Computed values

At the r2SCAN level, Zn3As2O6 (zinc orthoarsenite) (space group P21/c, no. 14) shows a mean high-frequency relative permittivity of 3.252 and a zero-frequency electronic refractive index (directional average) of 1.803. Measurements on Zn3As2O6 (reinerite, Pbam) find a refractive index of 1.79 (at 589 nm, middle principal value).

According to GAM, CdSnWO6 (space group P42nm, no. 102) has a mean high-frequency relative permittivity of 5.129, a zero-frequency electronic refractive index (directional average) of 2.265 and a ne − no of 0.037.

According to PBEsol, RbBe2F5 (space group C2, no. 5) has a mean high-frequency relative permittivity of 1.883 and a zero-frequency electronic refractive index (directional average) of 1.372. Experimentally, RbBe2F5 (phase not stated) has a refractive index of 1.332 (mean index).

At the PBEsol level, Li2Cd2In2Te5Se (space group P1, no. 1) (remark: doubtful) shows a mean high-frequency relative permittivity of 7.852 and a zero-frequency electronic refractive index (directional average) of 2.802.

At the r2SCAN+D3(BJ)-ATM level, Zr4Au4AlGa3 (space group P-43m, no. 215) (remark: doubtful) shows a mean high-frequency relative permittivity of 19.56 and a zero-frequency electronic refractive index (directional average) of 4.423.

According to PBEsol, CsNa2TaS4 (space group I-42m) has a mean high-frequency relative permittivity of 3.911, a zero-frequency electronic refractive index (directional average) of 1.978 and a ne − no of 0.036.

According to PBEsol, LiGaO2 (lithium gallium oxide) (space group R3m, no. 160) (remark: doubtful) has a mean high-frequency relative permittivity of 3.795 and a zero-frequency electronic refractive index (directional average) of 1.948. Experimentally, LiGaO2 (Pna21) has an electronic permittivity of 3.02 (along c, by spectroscopic ellipsometry) and a refractive index of 1.7654 (at 589 nm, greatest principal value).

According to r2SCAN, Ti4N4SO (space group Cm, no. 8) has a mean high-frequency relative permittivity of 6.380 and a zero-frequency electronic refractive index (directional average) of 2.526.

At the PBEsol level, SrAgSbSe3 (space group P21/m, no. 11) (remark: doubtful) shows a mean high-frequency relative permittivity of 11.58 and a zero-frequency electronic refractive index (directional average) of 3.402.

At the PBEsol level, YInGa2Al2N6 (space group C2, no. 5) shows a mean high-frequency relative permittivity of 6.245 and a zero-frequency electronic refractive index (directional average) of 2.499.

At the SOGGA level, K3LaBr6 (space group R-3, no. 148) shows a mean high-frequency relative permittivity of 2.671, a zero-frequency electronic refractive index (directional average) of 1.634 and a ne − no of 0.041.

According to r2SCAN+D3(BJ)-ATM, La5Lu3Si8O28 (space group P1, no. 1) has a mean high-frequency relative permittivity of 3.353 and a zero-frequency electronic refractive index (directional average) of 1.831.